C7H8N2O4S (P-1): theory against experiment

Volume. Calculations give 9.47 Å³/atom with r2SCAN+rVV10. Measurements give 10.25 Å³/atom (299 K, diffraction).